First-principles data

As measured, unstrained Mg2GeO4 (Fd-3m) has a volume of 10.01 Å³/atom (diffraction).
Task: estimate the PET-OMat-S (machine-learned potential) result for Mg2GeO4 [Fd-3m] (-2% biaxial strain in the (001) plane).
Answer: volume 10.1 Å³/atom

Q: What does DFT-PBEsol give for ordered In0.5Ga0.5N [R3m, #160]?
A: The lowest optical phonon at the zone centre (negative if imaginary) is 62.69 cm⁻¹.

Task: estimate the HISS+SOC result for barium nickel trioxide (BaNiO3) [P63mc, #186] (+2.4% axial strain along [1-100] at fixed cross-section) (remark: doubtful: the cells may differ in a second way, such as a distortion that only some of them made, so their differences needn't come from the stated change).
Answer: calculated smallest direct gap 3.684 eV

Q: What does DFT (LDA) give for HfPtGe2 [P4/nmm]?
A: The lowest optical phonon at the zone centre (negative if imaginary) is 67.80 cm⁻¹.

Task: estimate the DFT (r2SCAN) result for NbAuAl [I4mm, #107].
Answer: density 10.59 g/cm³, mean distance to the nearest neighbour 2.724 Å, lattice constant a 2.994 Å, lattice constant c 11.08 Å and shortest distance from Au to another atom 2.675 Å

Task: estimate the optB88-vdW result for HfTiZn [P4/nmm].
Answer: formation energy -0.02 eV/atom

Q: What does rVV10 give for Sn2ReMoS8 [P3m1, #156]?
A: The density of states within about 0.4 eV of the Fermi level is 0.252 states/eV per atom.

Q: What does DFT-PBEsol give for PdAuAg [I4mm, #107]?
A: The density of states within about 0.2 eV of the Fermi level is 0.387 states/eV per atom, the mean Fermi velocity is 8.235 10⁵ m/s, the shear modulus (Hill average) is 43.08 GPa, the Young's modulus (Hill average) is 118.8 GPa, the elastic constant C11 is 228.4 GPa and the elastic constant C12 is 115.1 GPa.

Q: What does DFT (r2SCAN) give for Rb2K2BeP2 [R-3m, #166]?
A: The hole mass (harmonic mean over directions) is 1.946 m_e and the highest zone-centre vibration of the computed cell is 871.9 cm⁻¹.

Q: What does SevenNet-l3i5+D3(BJ) (machine-learned potential) give for BiSF [P63mc, #186]?
A: The volume is 21.3 Å³/atom.

Q: What does DFT (r2SCAN) give for MgPbSSe [R3m]?
A: The calculated smallest direct gap is 1.652 eV.

Q: What does TASK give for In2GaAsBi2 [Cm] (on the lattice of In2GaAsSb2)?
A: The density of states within about 0.2 eV of the Fermi level is 0.329 states/eV per atom.

Q: What does DFT (r2SCAN) give for In2Ga3AlAs6 [P3m1, #156]?
A: The density is 5.143 g/cm³, the mean distance to the nearest neighbour is 2.485 Å, the lattice constant a is 4.097 Å, the lattice constant c is 20.33 Å and the mean distance from the As site to its 4 nearest neighbours is 2.521 Å.

Q: What does HSE03+SOC give for ordered Ba0.5Ca0.5 [P-3m1, #164]?
A: The calculated band gap is 0.00 eV.

Task: estimate the r2SCAN+D3(BJ) result for Hf2H4Se3S [Cm].
Answer: mean distance from Se to its 4 nearest neighbours 2.788 Å and mean distance from S to its 4 nearest neighbours 2.677 Å

Q: What does LDA (VWN) give for BaAl5 [P6/mmm, #191] (lattice fixed to that of BaGa5)?
A: The density of states within about 0.2 eV of the Fermi level is 0.450 states/eV per atom.

Task: estimate the DFT-PBEsol result for ordered In0.5Al0.25Ga0.25S0.5Te0.25Se0.25 [Pm, #6].
Answer: volume 24.5 Å³/atom

Task: estimate the PET-OMat-S (machine-learned potential) result for ordered MgSe0.5Te0.5 [I-42d, #122] (biaxially strained by +1.5% in the (100) plane).
Answer: mean lattice thermal conductivity at 300 K 9.027 W/(m K), lattice thermal conductivity across the c axis at 300 K 9.196 W/(m K), lattice thermal conductivity along the c axis at 300 K 8.690 W/(m K) and mean lattice thermal conductivity at 300 K with a single isotope of each element 9.349 W/(m K)

Q: What does DFT (r2SCAN) give for Sn4S6SeTe [R3m]?
A: The volume is 25.5 Å³/atom.

Task: estimate the DFT (r2SCAN) result for Ti3WC4 [R-3m, #166].
Answer: density of states within about 0.2 eV of the Fermi level 0.247 states/eV per atom

Q: What does DFT (r2SCAN) give for ordered SnS0.4Te0.6 [Cm, #8]?
A: The volume is 30.0 Å³/atom.

Q: What does hybrid DFT (HSE06) give for MgHf3O4 [Pm-3m, #221] (lattice fixed to that of MgHf3N4)?
A: The density of states within about 0.2 eV of the Fermi level is 0.462 states/eV per atom.

Q: What does DFT (r2SCAN) give for ordered Cs0.5Rb0.5PbCl3 [Pmn21, #31]?
A: The volume is 32.6 Å³/atom.

Task: estimate the DFT (r2SCAN) result for BaPdN [P42/mmc, #131].
Answer: volume 21.0 Å³/atom